First-principles data

- Sn2Ge2Se2STe [Pm]: rVV10 bulk modulus 27 GPa
- cubic PdCoIn$_2$ [Fm$\bar{3}$m]: HSE12s electronic DOS in a window of about ±0.2 eV centered on the Fermi energy 0.193 states/eV per atom, spin polarization ratio near the Fermi energy -5.88 %, largest single-site spin moment (m$_{max}$) 1.987 Bohr magnetons
- rock-salt InP [Fm$\bar{3}$m], (110) plane strained biaxially by -1%: HSE06 hybrid DFT cell volume per atom 20.4 Å³/atom [experiment: unstrained InP (F-43m): volume = 25.27 Å³/atom (diffraction)]
- Mn3Ni [Pm-3m]: LAK (remark: doubtful: a missing or small moment may come from starting with too little spin, or none) formation energy 0.88 eV atom⁻¹
- monoclinic CdSn$_2$ZnTe$_4$ [C2/m]: r2SCAN+SOC electronic DOS in a window of about ±0.2 eV centered on the Fermi energy 0.248 states/eV per atom
- tetragonal AgCuIn$_2$Te$_4$ [I$\bar{4}$2m], (001) plane strained biaxially by -1%: PET-OMat-S (machine-learned potential) cell volume per atom 32.8 Å³/atom
- rhombohedral InGaZnO$_4$ [R3m], (0001) plane strained biaxially by -1%: SevenNet-0 (machine-learned potential) cell volume per atom 12.0 Å³/atom
- KClF6 [R-3]: PET-MAD-S 1.6 (machine-learned potential) formation energy -1.29 eV atom⁻¹
- orthorhombic Sr$_2$SnO$_4$ [Pbam]: r2SCAN meta-GGA calculated minimum direct band gap 3.220 eV [experiment: Sr2SnO4 (Cmce): optical gap = 4.6 eV (roughly, at an unstated temperature, by optical absorption)]
- rhombohedral InGa$_5$TlSb$_7$ [R3m]: GGA-PBEsol single-crystal elastic constant C44 22.16 GPa, VRH Poisson's ratio 0.281, longitudinal wave velocity of the polycrystalline aggregate 3.653 km s⁻¹, transverse elastic wave velocity in the polycrystal 2.015 km s⁻¹, θ$_D$ from elastic constants 213.9 K
- K2MgGeSe4 [I-42m], +1.2% biaxial strain in the (110) plane: r2SCAN meta-GGA wavenumber of the lowest-lying optical phonon at the Brillouin zone centre (negative if imaginary) 77.68 cm^-1, average electronic part of the relative permittivity 4.640, static refractive index n(0) averaged over directions 2.154
- monoclinic In$_4$TeSe$_2$S [Cm], (100) plane strained biaxially by -1.5%: HSE06+D3(BJ) wavenumber of the lowest-lying optical phonon at the Brillouin zone centre (negative if imaginary) 41.03 cm^-1
- monoclinic BiO$_2$ [C2/c]: DFT-LDA wavenumber of the lowest-lying optical phonon at the Brillouin zone centre (negative if imaginary) 57.42 cm^-1
- trigonal MnFe$_2$Hf$_3$Sb$_6$ [P$\bar{3}$1m]: r2SCAN meta-GGA theoretical density 9.572 g/cm³, mean distance to the closest neighbouring atom 2.679 Å, a-axis length 7.132 Å, c 5.642 Å, average distance d$_{avg}$ from Mn to the 6 nearest atoms 2.632 Å, average distance d$_{avg}$ from Fe to the 6 nearest atoms 2.631 Å
- rhombohedral Ga$_2$Al$_2$PAs$_3$ [R3m]: r2SCAN meta-GGA cell volume per atom 22.2 Å³/atom
- rhombohedral Ba$_2$PtSi [R3m]: DFT-LDA electronic DOS in a window of about ±0.2 eV centered on the Fermi energy 0.751 states/eV per atom, mean magnitude of the group velocity on the Fermi surface 2.734 10⁵ m/s